We ran r2SCAN on cubic Co2Sc (space group #227) and found that its E_f is -0.28 eV/atom. Measurements on it find a formation enthalpy of -97.5 kJ/mol (give or take 0.022, by direct synthesis calorimetry).
When orthorhombic In2Ni2Mg7 (space group #71) is calculated with r2SCAN, the E_f is -0.08 eV/atom.
When tetragonal LaSCl (space group #129) is calculated with r2SCAN+rVV10, the E_f is -2.66 eV/atom.
We ran r2SCAN on tetragonal Ir12Mn3Cr (space group #123) and found that its E_f is -0.24 eV/atom.
We ran r2SCAN on hexagonal BiZr4As2P (space group #187) and found that its E_f is -1.16 eV/atom.
When triclinic C15H19CuN3O2 (space group #2) is calculated with r2SCAN+rVV10, the E_f is -0.11 eV/atom.
When tetragonal Pd3IrLa2Ge4 (space group #115) is calculated with r2SCAN, the E_f is -0.86 eV/atom.
When monoclinic K6H2ClF3 (space group #12) is calculated with r2SCAN, the E_f is -1.91 eV/atom.
When orthorhombic AlAuZr2 (space group #47) is calculated with r2SCAN, the E_f is -0.52 eV/atom.
When rhombohedral TiYP2 (space group #166) is calculated with r2SCAN, the E_f is -1.49 eV/atom.
We ran r2SCAN+rVV10 on Tl2PbNpS4 (space group P2/m) and found that its E_f is -1.05 eV/atom.
We ran r2SCAN on monoclinic AgTaP2O8 (space group #12) and found that its E_f is -2.34 eV/atom.
When tetragonal Ga2InRh5Ca2 (space group #127) is calculated with r2SCAN, the E_f is -0.63 eV/atom.
When Ca3NbN3 (space group Cmcm) is calculated with r2SCAN, the E_f is -1.21 eV/atom.
We ran r2SCAN on monoclinic Al2Zn2Cu5 (space group #12) and found that its E_f is -0.16 eV/atom.
When La2TiPt3Ga4 (space group P-4m2) is calculated with r2SCAN, the E_f is -0.95 eV/atom.
When orthorhombic In2LaS4 (space group #63) is calculated with r2SCAN, the E_f is -1.30 eV/atom.
When monoclinic SnMnSr2Cl8 (space group #10) is calculated with r2SCAN+U+rVV10, the E_f is -2.05 eV/atom.
When monoclinic MoCaLiO4Cl (space group #11) is calculated with r2SCAN, the E_f is -2.53 eV/atom.
When hexagonal PdBa6Sb2 (space group #189) is calculated with r2SCAN+rVV10, the E_f is -0.81 eV/atom.
When tetragonal W2CaSi2C (space group #123) is calculated with r2SCAN, the E_f is -0.25 eV/atom.
When monoclinic K2H2Po (space group #15) is calculated with r2SCAN+rVV10, the E_f is -0.65 eV/atom.
We ran r2SCAN+rVV10 on monoclinic RuSe2 (space group #12) and found that its E_f is -0.41 eV/atom. As measured, RuSe2 (Pa-3) has a formation enthalpy of -175.3 kJ/mol (298.15 K, weighted average of second- and third-law evaluations, selenium vapour pressure).
We ran r2SCAN+rVV10 on monoclinic Np2LiNa3Se6 (space group #12) and found that its E_f is -1.55 eV/atom.